r²SCAN run on cubic NaLi3S2 [Fd-3m], neutral native sulfur interstitial, 24-site supercell finished: maximum host-atom displacement = 0.314 Å
GGA-PBE run on CaMnSi [P4/nmm] finished: electronic density of states near the Fermi level (within about 0.2 eV) = 0.709 states/eV per atom, degree of spin polarisation around EF = -15.62 %, largest on-site spin moment = 2.343 μ_B [observed: ordered moment = 3.27 μB (powder, for Mn, neutron diffraction)]
GGA-PBEsol run on orthorhombic tantalum disilicide(001) [Fddd], thickness t = 10.8 Å finished: electron work function = 4.52 eV [observed: TaSi2 (P6222): work function = 4.71 eV (298 K)]
r²SCAN+rVV10 run on α-vanadium pentoxide [Pmmn], 2D form, 1-layer finished: ΔEf = -2.41 eV/atom